Computed values

Nb2Ta2CN in P3m1, (11-20) in-plane biaxial strain of +2% by PBEsol (remark: without LO-TO splitting) => highest-frequency Γ mode without LO–TO splitting 654 1/cm
ordered Cd0.25Hg0.75Te in R3m by optB86b-vdW (remark: doubtful: it includes the strain energy of another functional's geometry) => heat of formation -0.14 eV atom⁻¹
zirconium platinum germanide (ZrPtGe) in F-43m by PET-OMat-S (machine-learned potential) => arithmetic mean of the Voigt and Reuss shear moduli 56.58 GPa, VRH-averaged elastic modulus E 149.8 GPa, single-crystal elastic constant C11 197.4 GPa, single-crystal elastic constant C12 113.7 GPa, single-crystal elastic constant C44 69.24 GPa, Hill-averaged Poisson ratio 0.324
In-Ag-Sn compound In2AgSn2 in P-3m1 by r2SCAN => mean atomic volume 26.6 Å^3/atom
Y5InN6 in P2/m, +2.4% biaxial strain in the (010) plane, other dimensions held by evGW0@r2SCAN => computed energy gap 1.26 eV
lithium mercury selenide (Li2HgSe) in Fm-3m by PET-MAD-S 1.6 (machine-learned potential) => lowest ω_opt(Γ) (< 0 if imaginary) -66.03 1/cm
Ti-Mo-Ru compound Ti2MoRu in P4/mmm by HSE03+SOC => lowest ω_opt(Γ) (< 0 if imaginary) 155.4 1/cm
ordered Sr0.5Ca0.5I0.25Br1.75 in Cm by r2SCAN+D3(BJ) => density 3.607 g cm⁻³, mean distance to the closest neighbouring atom 2.951 Å, lattice constant a 12.85 Å, lattice constant b 8.816 Å, unit cell dimension c 9.946 Å, conventional unit-cell parameter β 129.7 deg
Na2ThAs2 in P-3m1, +1.2% biaxial strain in the (11-20) plane by LC-ωPBE (remark: without LO-TO splitting) => highest-frequency Γ mode without LO–TO splitting 202 1/cm
AlB5P5As in Pm, +2% uniaxial strain along [010] by r2SCAN => strain-induced change in total energy 4.761 meV atom⁻¹, σ (uniaxial, tension positive) 5.652 GPa
ordered CdS0.5Se0.5 in P-4m2 by WC => mean atomic volume 26.3 Å^3/atom
fergusonite TaYO4 in C2/c by MVS => computed smallest direct gap 5.102 eV; vs measured: band gap 5.0 eV (transmittance)
Mg-Ti-Zr compound MgTi2Zr in P4mm by LDA => mean atomic volume 18.8 Å^3/atom
FeN in I4/mmm by HSE03 => mean atomic volume 9.5 Å^3/atom; vs measured: FeN (F-43m): volume 9.99 Å³/atom (diffraction)
Ti-Pt-Ni-Zn compound TiPtNiZn in I-4m2, -2.25% [100] uniaxial strain, lateral dimensions fixed by HSE06 (remark: without LO-TO splitting) => highest-frequency Γ mode without LO–TO splitting 291 1/cm
CsIBr2 in R-3m by AM05 (remark: without LO-TO splitting) => highest-frequency Γ mode without LO–TO splitting 171 1/cm
ordered Si0.5Sn0.5O2 in P21/c by HSE06 => computed smallest direct gap 4.055 eV
CrB-type ScSi in Cmcm, at 5 GPa by PBEsol => mean atomic volume 16.9 Å^3/atom
Zr4RuCu in Cmmm, +0.5% biaxial strain in the (100) plane by PET-OMAD-S (machine-learned potential) => lowest ω_opt(Γ) (< 0 if imaginary) 92.32 1/cm
MnPt2Ga in P4/mmm by r2SCAN-L (remark: not the ground state) => average DOS within approximately ±0.2 eV of the Fermi level 0.252 states/eV per atom, mean Fermi speed 5.588 10⁵ m/s, spin polarization near EF -42.49 %, largest local spin magnetic moment μ_spin 3.869 μB
TlHF2 in R-3m, uniaxial [0001] strain of +0.5% by DD-r2SCANH => computed smallest direct gap 7.703 eV
Hg-Ir-Cu compound Hg2IrCu3 in R-3m by PET-MAD-S 1.6 (machine-learned potential) => mean atomic volume 15.1 Å^3/atom
NbIrAgAl in F-43m by HSE06 => arithmetic mean of the Voigt and Reuss shear moduli 24.70 GPa, VRH-averaged elastic modulus E 71.22 GPa, single-crystal elastic constant C11 209.0 GPa, single-crystal elastic constant C12 201.7 GPa, single-crystal elastic constant C44 65.78 GPa, Hill-averaged Poisson ratio 0.442
Cd4SSeTe2 in P3m1 by LDA => mean atomic volume 28.8 Å^3/atom